crystal	space group	measured	theory	heat of formation [eV per atom]
V6PdSi	Pm-3, cubic	-	r²SCAN	-0.30
CaCuSiO4·H2O	P2_1/c, monoclinic	-	r²SCAN	-2.10
V5GeB2	I4/mcm, tetragonal	-	r²SCAN	-0.68
SiTe3	Pnma, orthorhombic	-	r²SCAN+rVV10	0.01
CoIn2Sn	Cmcm, orthorhombic	-	r²SCAN	0.09
CsRb2Ge2Cl7	C2/m	-	r²SCAN+rVV10	-1.68
KSr2PuBr8	P2/m, monoclinic	-	r²SCAN+rVV10	-2.13
LaRhCN	P4/nmm, tetragonal	-	r²SCAN	-0.72
CaAgSi2	Cmcm, orthorhombic	-	r²SCAN	-0.35
SmMn2Ge2	I4/mmm, tetragonal	-	r²SCAN	-0.62
Li6Co2O7	P-1, triclinic	-	r²SCAN+U	-1.71
Hg2IrBr8	C2/m, monoclinic	-	r²SCAN+rVV10	-0.41
Nb3CoAl3Ge2	P-62m, hexagonal	-	r²SCAN	-0.40
LaAuTeS	R-3m, rhombohedral	-	r²SCAN+rVV10	-1.39
EuGaSnH	P3m1, trigonal	-	r²SCAN	-0.55
Nb2MoTe6	C2/m	-	r²SCAN+rVV10	-0.43
Cs3Bi3SnS8	R-3m, rhombohedral	-	r²SCAN+rVV10	-0.85
Rb3Ce2MgSe6	C2/m, monoclinic	-	r²SCAN+rVV10	-1.77
CoCO3	Cmcm, orthorhombic	CoCO3 (R-3c): formation enthalpy -722.7 kJ/mol (powder, 298 K, tabulated standard enthalpy of formation)	r²SCAN+U	-1.48
TlCo2Br6	C2/c, monoclinic	-	r²SCAN+U+rVV10	-0.59
LiCo(CO3)(PO4)	P2_1, monoclinic	-	r²SCAN+U	-1.75
Hf4PdC2	Cmcm, orthorhombic	-	r²SCAN	-0.83
Pd12AgB4	Im-3, cubic	-	r²SCAN	-0.19
LaTaIr	P4/nmm, tetragonal	-	r²SCAN	-0.59